Calculated properties

PET-OMat-S (machine-learned potential) run on Fe (Fm-3m) finished: shear modulus (Hill average) = 99.62 GPa, Young's modulus (Hill average) = 228.1 GPa, elastic constant C11 = 166.8 GPa, elastic constant C12 = 77.25 GPa, elastic constant C44 = 168.7 GPa, Poisson's ratio (Hill average) = 0.145 [observed: Fe (Im-3m): shear modulus 80.26 GPa (298 K, 99.9% Fe), Poisson's ratio 0.28 (welded); Fe (bcc): Young's modulus 205 GPa (polycrystal, random grain orientation)]
LDA run on Ca2TiMnO6 (P4/mmm), at 8 GPa (remark: not the ground state) finished: largest spin moment on one atom = 2.439 μB
PBE0@PBE run on ZrSn2PtSe8, sheet finished: ionization potential = 6.50 eV
PBE0@PBE run on Pb2SnI6 (P3m1), biaxial ε∥ = +3%, (0001) plane finished: computed smallest direct gap = 3.290 eV
PBE run on GeBiInSe4, 2D form finished: mean distance to the nearest neighbour = 2.766 Å, height between the outermost atoms = 10.40 Å, lattice constant a = 4.037 Å, mean distance from the Se site to its first shell of neighbours = 2.919 Å
PW91 run on Ag5LiF6 (P-3m1), fixed Na5LiF6 cell (remark: doubtful) finished: density of states within about 0.4 eV of the Fermi level = 0.113 states/eV per atom
PET-OMat-S (machine-learned potential) run on ZrGe3O8 (C222), biaxial ε∥ = -2%, (100) plane finished: volume = 11.6 Å³ per atom
PBEsol run on BaCaHf2O6 (I-42m), at 3 GPa finished: computed band gap = 4.16 eV
rSCAN run on PbSi3C2Ge2 (P3m1) (remark: doubtful: it includes the strain energy of another functional's geometry) finished: energy of formation = 0.60 eV per atom
MACE-MPA-0 (machine-learned potential) run on LiNbO3 (Amm2) finished: energy of formation = -2.55 eV per atom [observed: LiNbO3 (R3c): formation enthalpy -1338 kJ/mol, or -2.774 eV/atom]
LAK run on Sn3Si (P3m1) (remark: doubtful: it includes the strain energy of another functional's geometry) finished: energy of formation = 0.19 eV per atom
PBE+D3(BJ) run on MoSeTe (P-3m1), biaxial ε∥ = +3%, (0001) plane finished: energy relative to the unstrained cell = 21.02 meV/atom, mean in-plane stress, positive in tension = 4.990 GPa
LDA run on α-cristobalite-type CO2, at 6 GPa finished: volume = 7.0 Å³ per atom [observed: CO2 (Pa-3) at ambient pressure: volume 14.82 Å³/atom (150 K, diffraction)]
LDA run on WReSe4 (P-6m2) finished: density of states within about 0.2 eV of the Fermi level = 0.588 states/eV per atom, largest spin moment on one atom = 0.000 μB
PBEsol run on FeNiB2 (Pmn21) finished: lattice constant a = 3.071 Å, lattice constant b = 5.095 Å, lattice constant c = 3.931 Å, density = 7.351 g/cm³, mean distance to the nearest neighbour = 1.959 Å
MACE-MPA-0 (machine-learned potential) run on Mg6CdZnSe8 (Cmmm) finished: lowest optical phonon at the zone centre (negative if imaginary) = 41.46 cm⁻¹
EAM (force field) run on Au, at 4 GPa finished: volume = 16.5 Å³ per atom [observed: Au (Fm-3m) at ambient pressure: volume 16.88 Å³/atom (293 K, diffraction)]
PET-MAD-S 1.6 (machine-learned potential) run on W2GeSiO8 (C2/m) finished: bulk modulus = 282 GPa
PBE+D3(BJ) run on HfSnS4 (P-3m1), biaxial ε∥ = +2.4%, (0001) plane finished: lattice constant a = 3.724 Å, lattice constant c = 11.43 Å, density = 5.147 g/cm³, mean distance to the nearest neighbour = 2.582 Å, shortest distance from Sn to its first shell of neighbours = 2.598 Å, longest distance from Sn to its first shell of neighbours = 2.598 Å
PBE run on cubic LaAlO3 (Pm-3m), uniaxial strain ε = -1.5% along [111] finished: energy relative to the unstrained cell = 2.880 meV/atom, uniaxial stress, positive in tension = -5.630 GPa
PBE run on HfZrTi2Si8 (Cm), biaxial ε∥ = +1.6%, (001) plane finished: longest distance from Si to its first shell of neighbours = 3.122 Å, strain normal to the (001) plane = -1.106 %
r²SCAN run on TiTaAl2 (C2/m), uniaxial strain ε = -0.75% along [010] finished: longest distance from Ta to its first shell of neighbours = 2.873 Å
EAM (force field) run on Ti2MoCo (P2/m) finished: volume = 15.8 Å³ per atom
PBE+D3(BJ) run on SbVO4 (P-6m2) finished: volume = 12.0 Å³ per atom
r²SCAN run on Sn2GeTe3 (P-3m1), +0.8% biaxial strain in the (10-10) plane finished: computed band gap = 0.00 eV
PBE run on Zn2SeTe (P3m1) finished: density = 5.272 g/cm³, mean distance to the nearest neighbour = 2.536 Å, lattice constant a = 4.212 Å, lattice constant c = 6.915 Å, mean distance from the Zn site to its 4 nearest neighbours = 2.586 Å
PBE run on WMoO6 (P4cc), (001) biaxial strain, ε∥ = -2.4%, ε⊥ = 0 finished: computed smallest direct gap = 0.994 eV
PET-MAD-S 1.6 (machine-learned potential) run on Sc2InN3 (Immm), at 2 GPa finished: volume = 11.6 Å³ per atom
PBE run on rhombohedral K2Sn2O3 (R-3m) finished: energy of formation = -1.45 eV per atom
rSCAN run on TiWCu6 (Pmm2) finished: computed band gap = 0.00 eV
PBE run on Co2Cu3 (R-3m), (0001) biaxial strain, ε∥ = +1%, ε⊥ = 0 finished: mean distance to the nearest neighbour = 2.536 Å, shortest distance from Cu to its first shell of neighbours = 2.536 Å, longest distance from Cu to its first shell of neighbours = 2.592 Å
MACE-MPA-0 (machine-learned potential) run on CuZr (Cm), biaxial ε∥ = +0.75%, (001) plane finished: energy relative to the unstrained cell = 0.643 meV/atom, mean in-plane stress, positive in tension = 0.763 GPa